Computed values

[r²SCAN] Mg3CdSe4 [R-3m]: theoretical bandgap energy = 1.57 eV
[HSE] ZnBeSe₂ [I-42d, #122]: theoretical bandgap energy = 3.64 eV
[r²SCAN] AlSrNaH₆ [F-43m, #216], strained +1.5% in shear between [001] and [110]: theoretical bandgap energy = 3.18 eV
[r²SCANh] Al₂In₃P₃As₂ [Imm2, #44]: theoretical bandgap energy = 2.00 eV
[GGA-PBEsol] Cs2Mg3SiAs4 [C222]: theoretical bandgap energy = 1.08 eV
[MS1] Hg2Cd2Se3Te [P-4m2]: theoretical bandgap energy = 0.00 eV
[HSEsol] hexagonal titanium diboride, biaxially strained by -1.2% in the (10-10) plane: theoretical bandgap energy = 0.00 eV [experimental value: unstrained TiB2 (P6/mmm): band gap = 0 eV (a metal, no gap)]
[HSE] wurtzite ZnTe [P63mc], +1.8% shear strain between [1-100] and [11-20]: theoretical bandgap energy = 2.22 eV [experimental value: ZnTe (P63mc): band gap = 2.3 eV (nanostructure, micro-photoluminescence of single nanowires at room temperature)]
[r²SCAN] PbSnBa₂O₆ [C2/m, #12], -1% axial strain in the [100] direction: theoretical bandgap energy = 0.69 eV
[r²SCAN+SOC] Mg2HfTiAg8 [Immm]: theoretical bandgap energy = 0.00 eV
[HSE] AlIn₇Sb₈ [F-43m, #216]: theoretical bandgap energy = 0.54 eV
[HSE] Ir₄P₄Te₃S [R3, #146]: theoretical bandgap energy = 1.66 eV
[r²SCAN50] AsOF [P2₁, #4]: theoretical bandgap energy = 7.82 eV
[DFT-LDA] CaCu5-type Pt₅Sr, biaxially strained by -2.4% in the (10-10) plane: theoretical bandgap energy = 0.00 eV
[HSE] Ti₃S₃Se₂Te [P3m1, #156]: theoretical bandgap energy = 0.00 eV
[r²SCANh] LiScAuTl [F-43m]: theoretical bandgap energy = 0.55 eV
[HSE] Pt₃AgCa₂ [R-3m, #166]: theoretical bandgap energy = 0.00 eV
[BLYP] Zn₄AuPtLa₂ [Amm2, #38]: theoretical bandgap energy = 0.00 eV
[r²SCAN+rVV10] PbZnCdO₄ [Imma, #74]: theoretical bandgap energy = 0.20 eV
[r²SCAN] GaAl3N3As [P3m1], -2.4% biaxial strain in the (0001) plane: theoretical bandgap energy = 0.00 eV
[vdW-DF3-opt1] InSiTe₃ [R-3, #148]: theoretical bandgap energy = 0.59 eV
[GLLB-SC] Ba3SrNb2O9 [P-3m1], +2.4% biaxial strain in the (0001) plane: theoretical bandgap energy = 5.30 eV
[LDA (VWN)] Au₂Hf [I4/mmm, #139]: theoretical bandgap energy = 0.00 eV
[r²SCAN0] LuBrI₂ [P2₁/m, #11], biaxially strained by -0.75% in the (010) plane: theoretical bandgap energy = 4.43 eV